Formula & Space group & Case & Theory & Remark & Result & observed \\
\hline
Pb4SnSe3S2 & Cm & - & DFT (PBEsol) & - & a-axis length 7.327 Å; b lattice parameter 4.245 Å; c-axis lattice parameter 17.49 Å; mass per unit volume 7.700 g/cc; mean nearest-neighbor separation 2.976 Å; average bond length from S to its 6 closest atoms 2.962 Å & - \\
Ir3Nb & Pm-3m & Nb-site Re (ReNb), sublattice concentration 1/8 & HSE12s & - & mean density of states in a window of roughly ±0.4 eV centred on EF 0.333 states/eV per atom & - \\
CoIn3Au2Ni10 & Pmmm & - & DFT (PBEsol) & - & Voigt-Reuss-Hill Poisson ratio ν_VRH 0.329; longitudinal wave speed cL in a polycrystal 4.949 km s⁻¹; transverse elastic wave velocity in the polycrystal 2.496 km s⁻¹; Debye temperature ΘD from the average sound velocity 355.1 K & - \\
β-MoSi2 & P6222 & Nb substituting for Si, 1 in 18 & r2SCAN meta-GGA & - & a-axis length 4.624 Å; c-axis lattice parameter 6.626 Å; mean dopant–neighbour distance over the 10 closest atoms 2.684 Å; ΔV/V (per-atom volumes) 2.526 % & - \\
magnesium metavanadate & C2/m & - & r2SCAN meta-GGA & - & a-axis length 9.754 Å; b lattice parameter 3.447 Å; c-axis lattice parameter 7.014 Å & a = 9.279, b = 3.502, c = 6.731 Å (powder, X-ray diffraction, on the paper's own axes) \\
Ta4Nb4CN3 & P3m1 & W substituting for Ta (site 2 of 4), 1 in 16 & r2SCAN meta-GGA & - & mean density of states in a window of roughly ±0.4 eV centred on EF 0.400 states/eV per atom & - \\
dilithium oxide (101) surface & P42/mnm & 10.0 Å thick layer & DFT-LDA & - & calculated minimum direct energy gap 3.005 eV & - \\
bismuth selenide bromide & - & neutral Br vacancy (VBr) in a sheet, 36 atoms per supercell & HSE06 hybrid DFT & - & calculated maximum gap around the Fermi energy 1.296 eV; calculated HOMO-LUMO energy gap ΔEHL 0.497 eV; net magnetic moment of the simulation cell (spin only) 1 Bohr magnetons & - \\
BiLi2RbCl6 (11-20) surface & R-3 & 13.1 Å thick layer & HISS & doubtful: the cells may differ in a second way, such as a distortion that only some of them made, so their differences needn't come from the stated change & electron affinity χ 3.27 eV & - \\
InSc6S4 & P21/m & neutral Sc interstitial (Sc_i), 44-atom simulation cell, with respect to the elemental phases & DFT-LDA & doubtful: it includes the strain energy of another functional's geometry & formation energy 2.39 eV & - \\
monoclinic niobium(IV) telluride & C2/m & Nb-site Na (NaNb) (site 2 of 2), sublattice concentration 1/9 & r2SCAN meta-GGA & - & a-axis length 14.95 Å; b lattice parameter 3.776 Å; c-axis lattice parameter 9.546 Å; mean dopant–neighbour distance over the 6 closest atoms 3.007 Å; ΔV/V (per-atom volumes) 1.218 % & - \\
In4Ga2P3Sb3 & C2 & neutral Ga vacancy, 24-atom cell & r2SCAN meta-GGA & - & mean radial displacement of the defect's first coordination shell (positive outward) -0.505 Å; maximum atomic displacement in the host lattice 2.211 Å & - \\
full-Heusler SnNi2Hf & - & - & DFT (PBEsol) & - & mean atomic volume 14.9 Å^3/atom & volume = 15.19 Å³/atom (diffraction) \\
InZn4Ba2Ge3 & P-4m2 & In-site Si (SiIn), sublattice concentration 1/4 & r2SCAN meta-GGA & - & mean density of states in a window of roughly ±0.4 eV centred on EF 0.261 states/eV per atom & - \\
MoV3 (110) surface & Fm-3m & 6.4 Å thick layer & WC & - & work function 4.44 eV & - \\
Ag2In2Te3Se & Pc & - & r2SCAN meta-GGA & - & effective mass of electrons 0.07 m_0 & - \\
cobalt sulfoantimonide & P21/c & - & OFR2 & doubtful: the average over energy may be far from the value at the Fermi level itself, and can even change the other way & mean density of states in a window of roughly ±0.4 eV centred on EF 0.222 states/eV per atom & - \\
Ga2AlIn2P4As & Cm & - & r2SCAN meta-GGA & - & mean atomic volume 22.8 Å^3/atom & - \\
HfZr3S8 & P2/m & sheet, 1 layer & MACE-MPA-0+D3(BJ) (machine-learned potential) & - & cleavage energy 0.42 J m-2 & - \\
NiCo2Fe9Mn3 & Cm & - & HSEsol & doubtful: it includes the strain energy of another functional's geometry & enthalpy of mixing ΔH_mix from the R3m end members MnFe3Ni and MnFe3Co -67.56 meV per atom & - \\
Ir2RuWO8 & Cmm2 & neutral Ir vacancy (VIr) (site 2 of 2), 24 atoms per supercell & AM05 & - & mean density of states in a window of roughly ±0.4 eV centred on EF 0.460 states/eV per atom & - \\
AgRuF6 & P-31c & Ru-site Ir (IrRu), sublattice concentration 1/6 & r²SCAN+rVV10 & - & ΔE_sub 2.05 eV & - \\
HgCd2S2Te & I-4m2 & - & r²SCAN+D4 & - & reciprocal of the direction-averaged inverse hole effective mass 0.185 m_0 & - \\
MoPt4 & I4/m & (100) surface, 15.5 Å film & r²SCAN+SOC & - & calculated E_gap 0.00 eV & - \\